NbTa2W3 (space group Cmm2) was studied in DFT-PBEsol, where its formation energy from the elements equals -0.03 eV/atom.
In3Al3NP5 (space group P3m1) (+0.5% uniaxial strain along [1-100]) was studied in CHGNet 0.3.0 (machine-learned potential) (remark: without LO-TO splitting), where its maximum zone-center phonon frequency (no LO-TO splitting) equals 345 cm^-1.
MgZnO2 (space group R3m) (at 4 GPa) was studied in HSE06+BSE, where its 589 nm refractive index with excitonic contributions included equals 1.992.
When unstrained WS2 (P63/mmc) is measured, the thermal conductivity is 53 W/(m K) (bilayer) and the thermal conductivity is 124 W/(m K) (in the basal plane, 295 K). rhombohedral tungsten disulfide (+3% shear strain between [1-100] and [11-20]) was studied in r2SCAN+D3(BJ), where its min. optical phonon freq. at Γ (imag. as negative) equals 296.8 cm^-1, its mean phonon thermal conductivity κ_ph at a temperature of 300 K equals 131.9 W/(m K), its κ_L (⊥ c, 300 K) equals 196.1 W/(m K) and its orientation-averaged phonon thermal conductivity at 300 K for isotopically pure material equals 176.8 W/(m K).
Within DFT-PBEsol, In4Br3Cl (space group Cm) (remark: doubtful) is found to have an ε_∞ (isotropic average) of 8.474 and an orientationally averaged refractive index in the long-wavelength limit of 2.911.
YCu6Sb (space group P4/mmm) was studied in DFT-PBEsol, where its formation energy from the elements equals 0.09 eV/atom.
Within DFT-r2SCAN, ZnMg3SeTe3 (space group Pmm2) is found to have a formation energy from the elements of -0.99 eV/atom.
Within DFT-HSE06, ScPdSn (space group F-43m) is found to have a theoretical bandgap energy of 0.00 eV.
Au8Sn (space group I4/mmm) (on the lattice of Pt8Sn) was studied in AM05 (remark: doubtful), where its D(E) averaged from about 0.2 eV below to about 0.2 eV above E_F equals 0.270 states/eV per atom.
Within DFT-r2SCAN, NaYAs2O7 (space group C2) (+2% uniaxial strain along [100]) (remark: without LO-TO splitting) is found to have a maximum zone-center phonon frequency (no LO-TO splitting) of 915 cm^-1.
W2IrNi (space group Pmm2) was studied in PBEsol+DMFT, where its largest lasting magnetic moment of any d shell in the paramagnetic regime equals 0.068 Bohr magnetons, its instantaneous d-shell moment (maximum over sites) equals 1.061 Bohr magnetons and its mass enhancement factor equals 1.109.
Within DFT-PBEsol, InGaAlBAs2N2 (space group P1) is found to have a formation energy from the elements of -0.25 eV/atom.
CrRh4 (space group I4/mmm) was studied in MACE-MPA-0 (machine-learned potential), where its elastic constant C44 equals 156.1 GPa, its VRH Poisson's ratio equals 0.275, its polycrystalline longitudinal sound velocity equals 6.186 km s⁻¹, its transverse sound velocity v_t of the polycrystalline aggregate equals 3.446 km s⁻¹ and its elastic-constant Debye temperature T_D equals 475.8 K.
Within DFT (LDA), Ga3As2Sb (space group P3m1) (on the lattice of In3As2Sb) is found to have a D(E) averaged from about 0.2 eV below to about 0.2 eV above E_F of 0.077 states/eV per atom.
TiSiO4 (space group Cmmm) (at 10 GPa) was studied in DFT-PBEsol (remark: without LO-TO splitting), where its maximum zone-center phonon frequency (no LO-TO splitting) equals 894 cm^-1.
Within mBEEF, HfMoS3Te (space group P3m1) (remark: doubtful: it includes the strain energy of another functional's geometry) is found to have a formation energy from the elements of -0.97 eV/atom.